Computed values

According to an independent-particle absorption spectrum (r2SCAN, shifted to HSE06's gap), Mg2CdTe3 (space group Cc, no. 9) (gap: HSE06, wavelength: 589, thickness: 30) has a computed height of the onset of absorption above the band gap of 0.04 eV, a refractive index at 589 nm of 2.58 and a birefringence at 589 nm of 0.011.

According to an independent-particle absorption spectrum (r2SCAN, shifted to HSE06's gap), Cd5TeS4 (space group I-4m2) has a computed height of the onset of absorption above the band gap of 0.12 eV, a birefringence at 589 nm of 0.147 and a refractive index at 589 nm of 2.58.

At the an independent-particle absorption spectrum (r2SCAN, shifted to HSE06's gap) level, Rb3MgH5 (space group I4/mcm, no. 140) shows a computed height of the onset of absorption above the band gap of 0.12 eV, a birefringence at 589 nm of 0.012 and a refractive index at 589 nm of 1.67.

According to an independent-particle absorption spectrum (r2SCAN+rVV10, shifted to HSE06's gap), ZnAlAsS (space group R3m) (gap: HSE06, wavelength: 589, thickness: 500) has a computed height of the onset of absorption above the band gap of 0.60 eV, a refractive index at 589 nm of 2.72 and a birefringence at 589 nm of 0.005.

At the an independent-particle absorption spectrum (r2SCAN, shifted to HSE06's gap) level, Y2O2Te (space group I4/mmm, no. 139) shows a computed height of the onset of absorption above the band gap of 1.40 eV, a birefringence at 589 nm of 0.344 and a refractive index at 589 nm of 2.68.

In the lab, GdScO3 (Pnma) shows a refractive index of 2.17 (film, ellipsometry at 400 nm). At the an independent-particle absorption spectrum (r2SCAN, shifted to HSE06's gap) level, orthorhombic GdScO3 shows a computed height of the onset of absorption above the band gap of 0.10 eV, a birefringence at 589 nm of 0.049 and a refractive index at 589 nm of 2.05.

Experiment gives Cd3Al2Ge3O12 (Ia-3d) a refractive index of 1.908 (at 589 nm). At the an independent-particle absorption spectrum (r2SCAN, shifted to HSE06's gap) level, Cd3Al2Ge3O12 garnet (gap: HSE06, wavelength: 589, thickness: 500) shows a computed height of the onset of absorption above the band gap of 0.66 eV, a refractive index at 589 nm of 1.89 and a birefringence at 589 nm of 0.000.

At the an independent-particle absorption spectrum (r2SCAN, shifted to HSE06's gap) level, MgGa2SnAs4 (space group I-42m) (gap: HSE06, wavelength: 589, thickness: 500) shows a computed height of the onset of absorption above the band gap of 0.07 eV, a refractive index at 589 nm of 3.76 and a birefringence at 589 nm of 0.077.

According to an independent-particle absorption spectrum (r2SCAN, shifted to HSE06's gap), CuPt-ordered InGaP2 (space group R3m, no. 160) (gap: HSE06, wavelength: 589, thickness: 500) has a computed height of the onset of absorption above the band gap of 0.21 eV, a refractive index at 589 nm of 3.30 and a birefringence at 589 nm of 0.062.

At the an independent-particle absorption spectrum (r2SCAN, shifted to HSE06's gap) level, In2Si2O7 (space group C2/m, no. 12) shows a computed height of the onset of absorption above the band gap of 0.21 eV, a birefringence at 589 nm of 0.069 and a refractive index at 589 nm of 1.76.

According to an independent-particle absorption spectrum (r2SCAN+U, shifted to HSE06's gap), CuFeO3 (space group C2/m, no. 12) (gap: HSE06, wavelength: 193, thickness: 500) has a computed height of the onset of absorption above the band gap of 0.09 eV, a refractive index at 193 nm of 1.30 and a birefringence at 193 nm of 0.346.

At the an independent-particle absorption spectrum (r2SCAN, shifted to HSE06's gap) level, Nd3NSe3 (space group Pnma, no. 62) (remark: 4f levels left out) shows a computed height of the onset of absorption above the band gap of 0.48 eV, a birefringence at 589 nm of 0.003 and a refractive index at 589 nm of 2.98.

According to an independent-particle absorption spectrum (r2SCAN, shifted to HSE06's gap), Sc2TiO5 (space group Cmc2_1, no. 36) (gap: HSE06, wavelength: 589, thickness: 500) has a computed height of the onset of absorption above the band gap of 0.06 eV, a refractive index at 589 nm of 2.06 and a birefringence at 589 nm of 0.044.

At the an independent-particle absorption spectrum (r2SCAN, shifted to HSE06's gap) level, orthorhombic Al2Mo3O12 shows a computed height of the onset of absorption above the band gap of 0.10 eV, a birefringence at 589 nm of 0.008 and a refractive index at 589 nm of 1.93.

At the an independent-particle absorption spectrum (r2SCAN+rVV10, shifted to HSE06's gap) level, SrAg2SiSe4 (space group I222, no. 23) shows a computed height of the onset of absorption above the band gap of 1.38 eV, a birefringence at 589 nm of 0.307 and a refractive index at 589 nm of 2.84.

According to an independent-particle absorption spectrum (r2SCAN, shifted to HSE06's gap), CaFe2O4-type SrY2O4 has a computed height of the onset of absorption above the band gap of 0.66 eV, a birefringence at 589 nm of 0.036 and a refractive index at 589 nm of 1.94.

According to an independent-particle absorption spectrum (r2SCAN, shifted to HSE06's gap), Cu2CdGeTeSe3 (space group Cm, no. 8) has a computed height of the onset of absorption above the band gap of 0.04 eV, a birefringence at 589 nm of 0.902 and a refractive index at 589 nm of 3.63.

Experimentally, B4C (R-3m) has a refractive index of 3.19 (at 18500 nm). At the an independent-particle absorption spectrum (r2SCAN+rVV10, shifted to HSE06's gap) level, B4C (space group Cm, no. 8) shows a computed height of the onset of absorption above the band gap of 0.68 eV, a birefringence at 589 nm of 0.056 and a refractive index at 589 nm of 2.66.

At the r2SCAN+U level, NiV2O4(SO3)2 (space group P-1, no. 2) (gap: own, wavelength: 564, thickness: 200) shows a computed height of the onset of absorption above the band gap of 0.10 eV, a refractive index at 564 nm of 2.66 and a birefringence at 564 nm of 0.230.

At the r2SCAN level, Sr2AlTaO6 (space group P4/mmm, no. 123) (gap: own, wavelength: 589, thickness: 500) shows a computed height of the onset of absorption above the band gap of 2.31 eV, a computed Kane energy of the transition across the least direct gap of 0.00 eV, a refractive index at 589 nm of 1.95 and a birefringence at 589 nm of 0.056.

According to an independent-particle absorption spectrum (r2SCAN, shifted to r2SCAN+rVV10's gap), AuSiP (space group R3m, no. 160) (gap: own, wavelength: 589, thickness: 500) has a computed height of the onset of absorption above the band gap of 0.17 eV, a refractive index at 589 nm of 3.94 and a birefringence at 589 nm of 0.437.

According to an independent-particle absorption spectrum (r2SCAN+rVV10, shifted to HSE06's gap), Ga2SiTe (space group I-42d, no. 122) has a computed height of the onset of absorption above the band gap of 0.49 eV, a birefringence at 589 nm of 0.018 and a refractive index at 589 nm of 4.21.

According to an independent-particle absorption spectrum (r2SCAN, shifted to HSE06's gap), Zn2SnO4 (space group R-3, no. 148) has a computed height of the onset of absorption above the band gap of 0.36 eV and a birefringence at 589 nm of 0.024.

In the lab, Sb2Se3 (Pnma) shows a refractive index of 4.05 (at 1550 nm, crystalline state, ellipsometry). At the an independent-particle absorption spectrum (r2SCAN, shifted to HSE06's gap) level, Sb2Se3 (space group Pnma, no. 62) shows a computed height of the onset of absorption above the band gap of 0.06 eV, a birefringence at 589 nm of 1.869 and a refractive index at 589 nm of 5.44.

According to r2SCAN, Ba2Ti6O11N2 (space group Cm, no. 8) (gap: own, wavelength: 589, thickness: 500) has a computed height of the onset of absorption above the band gap of 0.04 eV, a refractive index at 589 nm of 2.50 and a birefringence at 589 nm of 0.298.

In the lab, AlN (P63mc) shows a refractive index of 2.1 (infrared). At the an independent-particle absorption spectrum (r2SCAN, shifted to HSE06's gap) level, wurtzite AlN (space group P63mc) shows a computed height of the onset of absorption above the band gap of 0.07 eV, a birefringence at 589 nm of 0.040 and a refractive index at 589 nm of 2.02.

According to an independent-particle absorption spectrum (r2SCAN+D4, shifted to HSE06's gap), Sb3AsTe6 (space group P2_1/m, no. 11) has a computed height of the onset of absorption above the band gap of 0.22 eV, a birefringence at 589 nm of 0.724 and a refractive index at 589 nm of 4.88.

According to an independent-particle absorption spectrum (r2SCAN, shifted to HSE06's gap), Cu2BeSiTe4 (space group I-42m, no. 121) has a computed height of the onset of absorption above the band gap of 0.35 eV, a birefringence at 589 nm of 0.405 and a refractive index at 589 nm of 3.23.

At the an independent-particle absorption spectrum (r2SCAN, shifted to HSE06's gap) level, Li5AsSe4Br2 (space group Amm2) shows a computed height of the onset of absorption above the band gap of 0.33 eV, a birefringence at 589 nm of 0.121 and a refractive index at 589 nm of 2.37.

According to r2SCAN, BiInO3 (space group Pna21) (gap: own, wavelength: 589, thickness: 500) has a computed height of the onset of absorption above the band gap of 0.14 eV, a refractive index at 589 nm of 2.34 and a birefringence at 589 nm of 0.074.

At the an independent-particle absorption spectrum (r2SCAN, shifted to HSE06's gap) level, Zn5Se4S (space group R3m) shows a computed height of the onset of absorption above the band gap of 0.06 eV.

According to an independent-particle absorption spectrum (r2SCAN, shifted to HSE06's gap), chalcopyrite-type ZnGeP2 has a computed height of the onset of absorption above the band gap of 0.41 eV.